Computed values

At the DFT (r2SCAN) level, neutral Cu at an interstitial site (Cu_i) in GaBAs2 (Fmm2, #42) (32 atoms/cell) shows a computed occupied-unoccupied gap of 0.000 eV.
According to DFT (PBEsol), the (110) facet of Pd2Co3Fe5 (P4/mmm, #123) (7.7 Å thick) has an avg. NN distance rNN of 2.414 angstrom, a film thickness (nucleus to nucleus) of 6.016 angstrom and a minimum interatomic distance of 2.325 angstrom.
According to DFT (PBEsol), Sn incorporated on the Nb sublattice (SnNb) (6-fold site) in Nb3B2 (P4/mbm, #127) (1 of 18 replaced) has an electronic density of states near the Fermi level (within about 0.4 eV) of 0.346 states/eV per atom.
According to DFT (PBEsol), a neutral Ir vacancy (next to 8 Al, 3 Cu and 3 Ir) in IrNi2CuAl4 (Pmm2) (32-atom cell) has an electronic density of states near the Fermi level (within about 0.4 eV) of 0.339 states/eV per atom.
At the hybrid DFT (HSE06) level, the (11-20) facet of CoFe2 (P-6m2, #187) (4.9 Å thick) shows a computed electronic band gap of 0.00 eV.
At the rev-vdW-DF2 level, Hf incorporated on the La sublattice (HfLa) in Bi4Pt3La3 (I-43d, #220) (doped with 8.33% hafnium) shows an electronic density of states near the Fermi level (within about 0.4 eV) of 0.740 states/eV per atom.
At the hybrid DFT (HSE06) level, the (311) facet of fluorite-type NiSi2 (4.9 Å thick) shows an electronic density of states near the Fermi level (within about 0.2 eV) of 0.304 states/eV per atom.
According to hybrid DFT (HSE06), Mg incorporated on the Bi sublattice (MgBi) in eulytine (Bi4Si3O12) (1 of 8 replaced) (remark: doubtful: it includes the strain energy of another functional's geometry) has a substitutional energy of -0.25 eV.
According to DFT (PBEsol), a neutral La vacancy defect (VLa) (next to 2 Ge, 1 P and 3 Te) in La6GeP2Te3 (P-1, #2) (36 atoms/cell) (remark: doubtful: the average over energy may be far from the value at the Fermi level itself, and can even change the other way) has an electronic density of states near the Fermi level (within about 0.4 eV) of 0.386 states/eV per atom.
At the HSE03 level, a neutral Te vacancy defect (VTe) (next to 2 Cd and 2 Hg) in ZnHg2CdTe4 (P-4m2, #115) (32 atoms/cell) shows a computed largest gap near EF of 0.929 eV and a computed occupied-unoccupied gap of 0.929 eV.
At the r²SCAN+rVV10 level, a neutral Na vacancy (site 2 of 2) in Na3MoCl6 (P-31c) (40-atom cell) shows a net spin magnetic moment per cell of 11 μB and a largest single-site spin moment (m_max) of 2.279 μB.
According to MACE-MPA-0 (machine-learned potential), the (101) facet of CuZr4As (P4/mcc, #124) (8.3 Å thick) has a surface energy γ of 1.52 J m-2.
According to DFT (PBEsol), Cu3MgCa2As4 (C222, #21) has an electronic density of states near the Fermi level (within about 0.4 eV) of 0.127 states/eV per atom.
At the r²SCAN+rVV10 level, GeI2 (P63mc, #186) shows a volume per atom of 35.6 Å^3/atom. In the lab, GeI2 (P-6m2) shows a volume of 32.94 Å³/atom (diffraction).
According to DD-r²SCANH, a neutral S vacancy defect (VS) in ZnCd3SSe3 (Pm, #6) (32 atoms/cell) has a computed largest gap near EF of 2.348 eV and a computed occupied-unoccupied gap of 2.348 eV.
According to DFT (r2SCAN), Sn3TaS4Se4 (Pm, #6) (remark: doubtful: it includes the strain energy of another functional's geometry) has a formation enthalpy of -0.59 eV per atom.
According to TM, a neutral Te vacancy defect (VTe) (site 3 of 3) in Zn2MgTe3 (Cmc21, #36) (24-atom supercell, elemental reference states) (remark: doubtful: it includes the strain energy of another functional's geometry) has a ΔEf of 3.41 eV.
At the HISS level, the (10-11) surface of NiSn (P6/mmm) (8.3 Å film) shows a computed electronic band gap of 0.00 eV.
According to DFT (r2SCAN), the (100) facet of MnKTe2 (I-4m2, #119) (6.4 Å thick) has a workfunction of 4.18 eV.
At the hybrid DFT (HSE06) level, the (100) facet of ZrPdAs2 (P4/nmm, #129) (5.8 Å thick) (remark: doubtful) shows an electronic density of states near the Fermi level (within about 0.2 eV) of 0.329 states/eV per atom.
According to DFT (PBEsol), the (10-10) facet of Al2InP2As (P63mc, #186) (10.4 Å thick) has an EA of 4.05 eV.
At the HSEsol level, Cl substituting for Se in Pd5HgSe (P4/mmm) (1 in 4) shows an electronic density of states near the Fermi level (within about 0.4 eV) of 0.266 states/eV per atom.
At the hybrid DFT (HSE06) level, the (001) surface of Ba2Sr3Ca4 (C2/m) (8.6 Å film) shows an electronic density of states near the Fermi level (within about 0.2 eV) of 1.201 states/eV per atom.
At the r²SCAN+rVV10 level, the (10-10) facet of Cr2W (P63/mmc, #194) (12.4 Å thick) shows a surface energy γ of 3.78 J m-2.
At the DFT (r2SCAN) level, Mn incorporated on the Fe sublattice (MnFe) (next to 4 B, 8 Co, 1 Fe and 2 Ni) in NiCo4Fe3B4 (Cmm2, #35) (1 of 9 replaced) shows a substitutional energy of -0.23 eV.
At the DFT (PBEsol) level, Sn3AuCa3Ge2 (P-62m, #189) shows a lowest optical-branch frequency at the BZ center (negative for an imaginary mode) of 43.74 1/cm.
According to OFR2, a neutral Sc vacancy defect (VSc) (site 4 of 4) in Al2InSc4N7 (Cm, #8) (42-atom supercell, elemental reference states) (remark: doubtful: it includes the strain energy of another functional's geometry) has a ΔEf of 8.71 eV.
According to r²SCAN+SOC, the (101) facet of Sr2Sb2Te (I4/mmm, #139) (8.3 Å thick) has an ionization energy of 2.75 eV.
At the DFT (r2SCAN) level, neutral Nb on the Ti site (NbTi) (site 2 of 2) in Mo3NbTi4C4 (R3m, #160) (24-atom supercell, elemental reference states) shows a ΔEf of 0.43 eV.
At the DFT (PBEsol) level, Mo substituting for V in V4Co5Sb5 (I-4) (1 in 8) shows a substitutional energy of 0.90 eV.
According to DFT (r2SCAN), Mg incorporated on the Ir sublattice (MgIr) in IrNb3 (Pm-3n, #223) (1 of 8 replaced) has an electronic density of states near the Fermi level (within about 0.4 eV) of 0.736 states/eV per atom.
According to hybrid DFT (HSE06), Zn4Ag4Ba (I4/m, #87) (remark: doubtful: it includes the strain energy of another functional's geometry) has a formation enthalpy of -0.10 eV per atom.